crystal, symmetry, system, method, remark, result, experiment
Ti₃Co₃SnSi₂, No. 189, -, GGA-PBEsol, -, density of states within about 0.2 eV of the Fermi energy 0.754 states/eV per atom, -
Co3Ni4Ge4, P3m1, -, DFT-LDA, -, density of states within about 0.4 eV of the Fermi energy 0.790 states/eV per atom, -
MgMnZnN3, Cc, -, PET-OMat-S (machine-learned potential), -, lowest optical phonon frequency at Γ (imaginary shown as negative) 116.0 cm-1, -
SnSeS, No. 74, -, GGA-PBEsol, -, atomic volume 25 Å^3/atom, -
A15 Nb₃Si, -, using the Nb₃Ge cell parameters, r2SCAN+rVV10, -, density of states within about 0.2 eV of the Fermi energy 1.270 states/eV per atom, -
FeAg, No. 166, -, DFT-LDA, -, density of states within about 0.2 eV of the Fermi energy 0.995 states/eV per atom; average electron speed at the Fermi level 3.638 10⁵ m/s; spin polarisation near the Fermi level -68.28 %; largest single-site spin moment (m_max) 2.742 μ_B, -
γ-indium monoselenide, -, -, PBE+D3(BJ), -, calculated minimum direct band gap 0.286 eV, smallest direct gap = 1.35 eV (rhombohedral)
Cd₆S₅Te, No. 156, -, SevenNet-l3i5 (machine-learned potential), -, C44 13.01 GPa; VRH Poisson's ratio 0.365; vL (polycrystal) 3.788 km s⁻¹; transverse elastic wave velocity in the polycrystal 1.747 km s⁻¹; Debye temperature ΘD from the average sound velocity 193.8 K, -
ordered Al₀.₅Ga₀.₅Sb, No. 115, -, PBE0@PBE, -, calculated minimum direct band gap 1.792 eV, -
B₂NAs, No. 25, -, rev-vdW-DF2, doubtful, lattice constant b 7.148 Å, -
ordered In₀.₄Ga₀.₄Al₀.₂As, No. 160, -, GGA-PBEsol, -, ΔEf -0.3 eV/atom, -
In3GaSe3S, -, "sheet, -1.5% biaxial strain in its plane", GGA-PBEsol, -, hole effective mass mh* harmonically averaged over directions 0.293 m₀; E(ε) − E(0) 3.832 meV per atom; mean in-plane 2D stress (positive = tensile) -1.232 N/m, -
karrooite (magnesium dititanate), No. 63, (100) in-plane biaxial strain of +1%, GFN1-xTB (tight binding), -, calculated minimum direct band gap 1.837 eV, "unstrained MgTi2O5 (pseudobrookite, Cmcm): band gap = 3.4 eV"
TaMoS3Se, P3m1, -, rev-vdW-DF2, -, atomic volume 19 Å^3/atom, -
beta′-molybdenum trioxide, -, (001) in-plane biaxial strain of +0.5%, GGA-PBEsol, -, a 7.291 Å; lattice constant b 7.688 Å; lattice parameter c 10.70 Å; D_calc 4.346 g/cm3; average nearest-neighbor distance 1.769 Å; distance from oxygen to the closest atom in its first coordination shell 1.731 Å, "MoO3 (P21/c): a = 7.425 Å (neutron powder diffraction, on the paper's own axes); unstrained MoO3 (Pnma): density = 4.7 g/cm³ (given as relative density)"
WC-type molybdenum mononitride, -, -, MACE-MPA-0 (machine-learned potential), without LO-TO splitting, highest optical phonon frequency at Γ 520 cm-1, -
Ba4Sb3, I-43d, -, GGA-PBEsol, -, atomic volume 40 Å^3/atom, -
CaF2-type cobalt disilicide, -, "uniaxial ε_[111] = +1%, ε⊥ = 0", r²SCAN, -, density of states within about 0.2 eV of the Fermi energy 0.323 states/eV per atom; average electron speed at the Fermi level 7.858 10⁵ m/s; E(ε) − E(0) 1.300 meV per atom; uniaxial tensile stress (negative in compression) 3.214 GPa, -
Cd₃SeTe₂, No. 156, -3.6% uniaxial strain parallel to [0001], vdW-DF2, -, atomic volume 37 Å^3/atom, -
ordered Mg₀.₃₇₅Cd₀.₂₅Zn₀.₃₇₅S, No. 35, -, PET-OMat-S (machine-learned potential), -, GH 22.90 GPa; Young's modulus (Voigt–Reuss–Hill average) 60.81 GPa; VRH Poisson's ratio 0.328; vL (polycrystal) 5.102 km s⁻¹; transverse elastic wave velocity in the polycrystal 2.583 km s⁻¹; Debye temperature ΘD from the average sound velocity 304.5 K, -
anti-Ruddlesden-Popper Sr4Sb2O, I4/mmm, -, GGA-PBE, -, hole effective mass mh* harmonically averaged over directions 0.268 m₀, -
2H-silicon carbide, -, (0001) in-plane biaxial strain of +0.75%, GFN1-xTB (tight binding), -, E(ε) − E(0) 1.923 meV per atom; ⟨σ∥⟩ (tension positive) 3.578 GPa, -
ReMoO₆, No. 123, -, GGA-PBEsol, -, density of states within about 0.2 eV of the Fermi energy 0.158 states/eV per atom, -
GeSc2Te4, I-4m2, -, GGA-PBEsol, -, ΔEf -0.8 eV/atom, -